According to PBE+D4, ordered AlP₀.₂₅As₀.₅Sb₀.₂₅ (Pmm2) has a cell volume per atom of 23.6 Å³ per atom.

At the DFT-PBE level, CoCuSi₄ (R3̄m) (under biaxial strain of +4.5% in the (0001) plane) shows a cell volume per atom of 14.7 Å³ per atom.

Experiment gives unstrained GdAgS2 (P21) a volume of 22.65 Å³/atom (diffraction). According to DFT-PBE, GdAgS2 (R3m) (-2.4% biaxial strain in the (0001) plane) has a cell volume per atom of 26.6 Å³ per atom.

According to DFT-r2SCAN, ordered Sn₀.₂₅Si₀.₇₅O₂ (C2/m) (under biaxial strain of +1% in the (100) plane) has a cell volume per atom of 8.9 Å³ per atom.

According to SevenNet-0 (machine-learned potential), In₃AsSb₂ (P3m1) (under biaxial strain of +0.5% in the (0001) plane) has a cell volume per atom of 34.4 Å³ per atom.

Measurements on unstrained In (I4/mmm) find a volume of 26.14 Å³/atom (diffraction). According to DFT-PBEsol, In (I-43d) (-1% biaxial strain in the (001) plane) has a cell volume per atom of 25.5 Å³ per atom.

When AlAs (F-43m) at ambient pressure is measured, the volume is 22.67 Å³/atom (diffraction). At the DFT-PBE level, zinc-blende aluminum arsenide (at 2 GPa) shows a cell volume per atom of 22.9 Å³ per atom.

At the DFT (LDA) level, NiW (Pmm2) shows a cell volume per atom of 12.8 Å³ per atom.

At the PBE+D3 level, ordered Ge₀.₅Si₀.₅AsCl (C2) (under biaxial strain of +2.25% in the (001) plane) shows a cell volume per atom of 31.2 Å³ per atom.

At the PET-MAD-S 1.6 (machine-learned potential) level, HfTiSi2 (Cmmm) shows a cell volume per atom of 16.0 Å³ per atom.

At the SevenNet-0+D3(BJ) (machine-learned potential) level, Ca₂NF (calcium nitride fluoride) (P3̄m1) shows a cell volume per atom of 15.5 Å³ per atom.

According to GFN1-xTB (tight binding), AgCuCl₂ (P3m1) (under biaxial strain of -2.4% in the (0001) plane) has a cell volume per atom of 23.2 Å³ per atom.